DFT results

In the lab, SiC (R3m) shows a volume of 10.35 Å³/atom (diffraction). Within GGA-PBEsol, 4H-SiC (P63mc symmetry prior to optimization) is found to have a volume of 10.3 Å³ per atom.